Computed values

NiCoFe (space group P3m1); DFT-PBEsol; average volume per atom 10.6 A^3/atom
wurtzite ZnSe (space group P63mc); DFT-PBEsol; average volume per atom 22.3 A^3/atom [lab value: volume = 22.39 Å³/atom (diffraction)]
brunogeierite (GeFe2O4); DFT-PBE; average volume per atom 10.8 A^3/atom [lab value: volume = 10.63 Å³/atom (diffraction)]
AlCoNa2O4 (space group C2/m); PET-OMat-S+D3(BJ) (machine-learned potential); average volume per atom 9.4 A^3/atom
hcp Mg (space group P63/mmc); PET-MAD-S 1.6 (machine-learned potential); average volume per atom 22.8 A^3/atom [lab value: volume = 23.24 Å³/atom (diffraction)]
CuAu-type GaInP2; MACE-MPA-0 (machine-learned potential); average volume per atom 23.8 A^3/atom
Co3AlFe2 (space group P-3m1); DFT-PBE; average volume per atom 11.6 A^3/atom
InN (space group F-43m); AM05; average volume per atom 15.5 A^3/atom [lab value: InN (P63mc): volume = 15.39 Å³/atom (diffraction)]
ZnCdTe2 (space group P3m1); bond-order (force field); average volume per atom 30.7 A^3/atom
InAl (space group P4/mmm); DFT-PBEsol; average volume per atom 21.0 A^3/atom
SnGeSi (space group Cm); MACE-MPA-0 (machine-learned potential); average volume per atom 25.8 A^3/atom
GaInSe2 (space group Cm); PBEsol+D3(BJ) (remark: doubtful: it relaxed to a cell whose proportions differ from the given one's by over 8%); average volume per atom 23.0 A^3/atom
Ga3AlP4 (space group Cm); GFN1-xTB (tight binding); average volume per atom 22.2 A^3/atom
Co6NiPtSi8 (space group R3); DFT (LDA); average volume per atom 10.9 A^3/atom
NbTaC2 (space group P-6m2); PET-OMAD-S (machine-learned potential); average volume per atom 12.9 A^3/atom
Zn2CaAs2 (space group P-3m1); PET-OMAD-S (machine-learned potential); average volume per atom 20.4 A^3/atom [lab value: volume = 21.03 Å³/atom (diffraction)]
Sn4Pt4S8Te3Se5 (space group Cm); PBE+D3(BJ); average volume per atom 22.0 A^3/atom
Y2PN (space group P4/mmm); DFT-PBE; average volume per atom 19.0 A^3/atom
L10 PtNi (space group P4/mmm); MACE-MPA-0 (machine-learned potential); average volume per atom 13.4 A^3/atom
zinc-blende ZnTe; DFT-PBEsol; average volume per atom 27.9 A^3/atom [lab value: volume = 28.22 Å³/atom (diffraction)]
C54 TiGe2 (space group Fddd); DFT-PBE; average volume per atom 16.1 A^3/atom [lab value: volume = 15.97 Å³/atom (diffraction)]
HfZrC2 (space group R-3m); DFT-PBEsol; average volume per atom 12.5 A^3/atom
Al2Co (space group P-3m1); EAM (force field); average volume per atom 13.4 A^3/atom
Ga2AsP (space group Cm); DFT-PBEsol; average volume per atom 21.3 A^3/atom